First-principles data

At the DFT-PBE level, TiAu in Pm-3m (lattice fixed to that of TiPd) shows an electronic density of states near the Fermi level (within about 0.2 eV) of 1.350 states/eV per atom, an average vF of 2.846 10⁵ m/s, a near-EF spin polarization of 23.73 % and a largest single-site spin moment (m_max) of 0.499 Bohr magnetons. Experimentally, unstrained TiAu (orthorhombic Pmma) has an ordered moment of 0.15 μB (for Ti, neutron diffraction).
At the optB86b-vdW level, sodium in Im-3m shows an average volume per atom of 36.5 Å^3/atom. In experiments on Na (Im-3m), the volume is 39.49 Å³/atom (293 K, diffraction).
According to DFT-PBE, Lu3PbS4 in Pm-3m (remark: without LO-TO splitting) has a highest-frequency Γ mode without LO–TO splitting of 238 cm^-1.
At the DFT-HSE06 level, tetragonal PbTiO3 in P4mm (on the lattice of BaTiO3) shows a computed Eg^dir of 3.575 eV.
According to bond-order (force field), ordered Cd0.5Zn0.5Te in R3m ((0001) in-plane biaxial strain of -1%) has a lowest q = 0 optical phonon frequency ν_opt (minus sign if imaginary) of 61.75 cm^-1.
According to DFT-PBEsol, Cs2HgTe2 in Pbam (remark: without LO-TO splitting) has a highest-frequency Γ mode without LO–TO splitting of 204 cm^-1.
At the DFT-PBEsol level, ordered Ga0.75Al0.25P in Amm2 (under an applied pressure of 4.5 GPa) shows a unit cell dimension a of 3.791 angstrom, a b-axis lattice constant of 7.581 angstrom, a c-axis lattice parameter of 10.71 angstrom, a ρ_calc of 3.883 g/cm^3, a nearest-neighbor distance averaged over all atoms of 2.320 angstrom and a d_min(P–first shell) of 2.319 angstrom.
According to PET-MAD-S 1.6 (machine-learned potential), NbAl5 in P6322 (+0.8% [0001] uniaxial strain) (remark: without LO-TO splitting) has a highest-frequency Γ mode without LO–TO splitting of 354 cm^-1.
At the PBE+U level, K2CoGaF7 in Imma shows a ΔHf of -2.89 eV atom⁻¹.
According to DFT-HSE06, cubic perovskite sodium tantalate has a computed Eg^dir of 4.609 eV. When NaTaO3 (perovskite, Pnma) is measured, the band gap is 4.0 eV (approximate).
According to DFT-PBEsol, C14 TaMn2 ((0001) in-plane biaxial strain of +0.8%) has a lowest q = 0 optical phonon frequency ν_opt (minus sign if imaginary) of 74.87 cm^-1.
According to PET-OMat-S (machine-learned potential), PtMn in P4/mmm (remark: doubtful: it relaxed to a cell whose proportions differ from the given one's by over 8%) has an average volume per atom of 15.0 Å^3/atom. Experimentally, PtMn (P4/mmm) has a volume of 13.79 Å³/atom (diffraction).
At the GW (G0W0 from PBE) level, ordered In0.5Ga0.5CuO2 in P-3m1 shows a computed Eg^dir of 2.241 eV.
According to DFT-PBE, RhPtAl2 in P4/mmm has an electronic density of states near the Fermi level (within about 0.2 eV) of 0.402 states/eV per atom and an average vF of 6.106 10⁵ m/s.
According to SevenNet-l3i5 (machine-learned potential), a two-dimensional crystal of Sn3PbS2Se2 (biaxially strained in plane by +0.75%) has an energy difference ΔE with respect to the unstrained lattice of 0.680 meV atom⁻¹ and an average in-plane stress σ2D (+ tensile, − compressive) of 0.308 N/m.
According to HSE06@PBE, In2AlN3 in Cmc21 has a computed Eg of 1.85 eV.